DFT results

Crystal & Symmetry & Case & observed & Theory & Remark & Computed minimum vertical band gap [eV] \\
\hline
LaYAl2O6 & R32 & - & - & HSE06@PBE & - & 6.728 \\
Sc$_5$In$_2$N$_7$ & C2/m, No. 12 & -0.8% biaxial strain parallel to (010) & - & DFT (PBE) & - & 0.874 \\
Cu2Ti3TeP6O24 & R3 & -1.5% biaxial strain in the (0001) plane & - & PBE0+D3(BJ) & - & 2.901 \\
GaAlN$_2$ & P3m1, No. 156 & - & - & DFT (PBE) & - & 2.889 \\
Ru$_2$GaP & P2$_1$, No. 4 & -1% axial strain in the [001] direction & - & r2SCANh & doubtful: the step to a band edge, which was taken from another method's bands, may not hold here & 0.563 \\
YAlN$_2$ & P4/mmm, No. 123 & in the unit cell of ScAlN$_2$ & - & HSEsol & doubtful: the step to a band edge, which was taken from another method's bands, may not hold here & 1.337 \\
rock-salt NaF & Fm-3m & at 4 GPa & NaF (Fm-3m) at ambient pressure: optical gap = 10.71 eV & GW (G₀W₀@PBE) & - & 11.38 \\
fluorite CdF2 & Fm-3m & at 4.5 GPa & CdF2 (Fm-3m) at ambient pressure: smallest direct gap = 8.7 eV & DFT (LDA) & - & 3.474 \\
Al$_8$Te$_2$Se$_3$S$_3$ & Cm, No. 8 & -0.75% biaxial strain parallel to (100) & - & PBE0@PBE & - & 2.491 \\
WMo$_3$Te$_8$ & Pmm2, No. 25 & -2% axial strain in the [001] direction & - & optB88-vdW & - & 0.807 \\
In$_3$PAs$_2$ & I$\bar{4}$m2, No. 119 & - & In3PAs2 (alloy, F-43m): band gap = 0.7 eV (0 K, transmission edge and photoluminescence) & hybrid DFT (HSE06) & - & 0.741 \\
matlockite-type BaFI & - & -0.75% axial strain in the [110] direction & - & DFT (r2SCAN) & - & 4.513 \\
InGaN2 & Cm & -1.5% uniaxial strain along [010] & In0.5Ga0.5N (alloy, wurtzite, P63mc): band gap = 1.75 eV (film, 295 K, optical absorption) & HSE06@PBE & - & 1.306 \\
cubic BaZrO3 & Pm-3m & -1% uniaxial strain along [111] & unstrained BaZrO3 (cubic perovskite, Pm-3m): smallest direct gap = 4.89 eV (UV-visible transmittance) & LAK & - & 4.055 \\
Al$_6$TeS$_2$Se$_3$ & - & 2D form & - & HSE06@PBE & - & 2.759 \\
AgO4I & I-42m & - & - & hybrid DFT (HSE06) & - & 2.330 \\
Al$_2$AsP & P$\bar{4}$m2, No. 115 & +3% uniaxial deformation along [001], cell otherwise fixed & - & PBE0@PBE & - & 2.849 \\
PbAl$_2$ZrO$_6$ & R32, No. 155 & - & - & hybrid DFT (HSE06) & - & 4.085 \\
HgCdSe$_2$ & P3m1, No. 156 & at 2 GPa & - & MS2 & doubtful: the gap is so narrow that the bands may be crossed or inverted & 0.034 \\
SnGe$_5$N$_8$ & R$\bar{3}$m, No. 166 & - & - & PBE0 & - & 3.644 \\
2H-tungsten diselenide & - & -2% biaxial strain parallel to (0001) & unstrained WSe2 (2H, P63/mmc): smallest direct gap = 1.71 eV (77 K, A exciton transition energy, exciton binding not added) & PBE+D3(BJ) & - & 1.705 \\
SnSi$_5$C$_6$ & P3m1, No. 156 & +3% uniaxial deformation along [11$\bar{2}$0], cell otherwise fixed & - & HSE06@PBE & - & 3.474 \\
SnGeS$_2$ & - & 2D form, uniaxial strain of +1.5% in the sheet plane, transverse to the shortest primitive vector & - & rev-vdW-DF2 & - & 1.481 \\
gamma-triphosphorus pentanitride & Imm2, No. 44 & -1.2% axial strain in the [001] direction & - & HSE06@PBE & - & 4.768 \\